Simulation summary

* ScV2N2Br in P-6m2: PW91 lowest optical phonon frequency at Γ (imaginary shown as negative) 51.42 cm^-1
* Sr$_{2}$LaIn in Fm$\bar{3}$m: PET-OMat-S (machine-learned potential) volume 38 A^3/atom
* Au$_{5}$Al in R32: DFT (PBEsol) volumetric mass density 16.82 g/cc, mean NN distance 2.852 Å, a-axis length 4.953 Å, c-axis lattice parameter 14.10 Å, mean distance d$_{avg}$ of the 12 nearest atoms from the Al site 2.863 Å
* ScGaO$_{3}$ in R3c, pressurized to 2.5 GPa: DFT (PBEsol) volume 11 A^3/atom
* Ge2OF2 in C2/m: rev-vdW-DF2 calculated lowest direct bandgap 3.416 eV
* LaPt$_{5}$ in P6/mmm: TPSS calculated band-gap energy 0.0 eV [lab value: band gap = 0 eV (CaCu5 type, a metal, no gap)]
* IrCuHg$_{2}$ in P4/mmm: DFT (PBE) volumetric mass density 16.08 g/cc, mean NN distance 2.796 Å, a-axis length 3.093 Å, mean distance d$_{avg}$ of the 14 nearest atoms from the Ir site 3.021 Å
* AgCu$_{2}$Sn in Pmm2, uniaxial strain ε = -2.25% along [001]: DFT (PBEsol) calculated band-gap energy 0.0 eV
* Cu$_{2}$ZnSnO$_{4}$ in P$\bar{3}$m1: DFT-LDA D(E) averaged from about 0.2 eV below to about 0.2 eV above E$_{F}$ 0.570 states/eV per atom, max. atomic spin moment m$_{s}$ 0.000 μB
* BaSiSO$_{6}$ in F$\bar{4}$3m: r2SCAN meta-GGA (remark: without LO-TO splitting) highest optical phonon frequency at Γ 691 cm^-1
* ordered AlP$_{0.4}$As$_{0.4}$Sb$_{0.2}$ in I$\bar{4}$m2: DFT (PBEsol) bulk elastic modulus 73 GPa
* TiTaSi4 in C2/m: MACE-MPA-0 (machine-learned potential) volume 14 A^3/atom
* Cr2Si in P-3m1, -0.8% biaxial strain in the (11-20) plane: DFT (PBE) (remark: doubtful) total magnetic moment per atom 0.6 μB per atom
* Co$_{3}$IrSi$_{4}$ in R3: GFN1-xTB (tight binding) volume 12 A^3/atom
* Pb8S6SeTe in R-3m, -0.5% uniaxial strain along [0001]: WC (remark: doubtful) conduction-band effective mass 0.12 m0
* ordered Sc$_{0.75}$Al$_{0.25}$N in R$\bar{3}$m: LAK hole effective mass (harmonic mean over directions) 0.433 m0
* CuAu-ordered GaInSb2 in P-4m2, at 4 GPa: MACE-MPA-0 (machine-learned potential) volume 30 A^3/atom
* PbSiP$_{2}$ in P3m1, pressurized to 4 GPa: PBE+D3(BJ) (remark: without LO-TO splitting) highest optical phonon frequency at Γ 540 cm^-1
* Ge2Sb2Se5 in P-3m1: HSE06@PBE calculated band-gap energy 0.5 eV
* BaSrNiWO$_{6}$ in F$\bar{4}$3m: HSE06 hybrid DFT calculated band-gap energy 4.1 eV
* La$_{2}$RuAlO$_{6}$ in P4/mmm, pressurized to 4 GPa: DFT (PBEsol) a-axis length 3.830 Å, c-axis lattice parameter 7.645 Å, volumetric mass density 7.432 g/cc, mean NN distance 2.044 Å, minimum first-shell coordination distance d$_{min}$ of Ru 1.915 Å, distance from ruthenium to the furthest atom in its first coordination sphere 1.993 Å
* LaAl2N3 in P-3m1: DFT (PBEsol) bulk elastic modulus 172 GPa
* CsAsF6 in R-3: DFT (PBEsol) (remark: doubtful) lowest optical phonon frequency at Γ (imaginary shown as negative) 60.56 cm^-1
* Ni$_{2}$InSb in Immm: rSCAN (remark: doubtful: it includes the strain energy of another functional's geometry) enthalpy of formation 0.1 eV per atom
* ordered NaO$_{3}$I$_{0.5}$Br$_{0.5}$ in Cm: LAK calculated band-gap energy 4.2 eV
* HfSSe in P$\bar{3}$m1: optB88-vdW volume 24 A^3/atom
* β-TaRu: r2SCAN meta-GGA volume 16 A^3/atom [lab value: volume = 16.19 Å³/atom (diffraction)]
* Sn$_{3}$Si$_{2}$C$_{3}$ in P3m1: r²SCAN+rVV10 D(E) averaged from about 0.2 eV below to about 0.2 eV above E$_{F}$ 0.179 states/eV per atom
* WTi3O8 in C222, +3% biaxial strain in the (010) plane: PW91 total magnetic moment per atom 0.1 μB per atom
* TiMoN in R3m: DFT-LDA volume 12 A^3/atom
* NiAs-type TiS: r2SCAN meta-GGA volume 15 A^3/atom [lab value: volume = 15.18 Å³/atom (diffraction)]
* TiTaGe2 in Pmm2: PBEsol+SOC D(E) averaged from about 0.2 eV below to about 0.2 eV above E$_{F}$ 0.461 states/eV per atom, average electron speed at the Fermi level 5.863 10⁵ m/s